Calculated properties

GFN1-xTB (tight binding) run on CoNi3GeSi3 (No. 6) (remark: doubtful: it relaxed to a cell whose proportions differ from the given one's by over 8%) finished: cell volume per atom = 13.2 Å^3/atom
DFT-LDA run on aluminum tantalate (No. 65), +2% equibiaxial strain in (100) finished: cell volume per atom = 10.5 Å^3/atom; vs measured: unstrained AlTaO4 (C2/m): volume = 11.73 Å³/atom (diffraction)